Calculated properties

PuBr3-type DyCl3 by r²SCAN+rVV10 => volume per atom 24 A^3/atom; vs expt.: volume 23.97 Å³/atom (diffraction)
MgHgTe2 (R3m) by HSE06 => lattice thermal conductivity (LTC) along the highest-LTC direction, HSE06-BTE, 300 K 2.79 W m-1 K-1
Ga4SnSb2Te (I-42m) by r²SCAN+rVV10 => r2SCAN-BTE phonon thermal conductivity at 300 K, maximised over all directions 14.89 W m-1 K-1
Ti3MoN4 (Pm-3m) by r²SCAN+DMFT at 600 K with no U on the anions, paramagnetic, from the conductivity under 0.5 eV => plasma energy from the DMFT conductivity integrated up to 0.5 eV 6.51 eV
LiMgPdSn-type TiFeCoAl (110), non-spin-polarized by r²SCAN => workfunction 4.5 eV
Zr8O3N (22-1) (P2/m) by r²SCAN => workfunction 3.1 eV
Zn2TeS (Cm) by r²SCAN+rVV10 => density 5.14 g/cm³, decomposition energy (negative if stable) 49 meV atom⁻¹, cohesive energy per atom 2.92 eV atom⁻¹
PbS (Pnma) by HSE06, on the structure from r²SCAN+rVV10 => electronic contribution to the relative permittivity at the HSE06 level 11.01; vs expt.: PbS (Fm-3m): electronic permittivity 17.2 (298 K)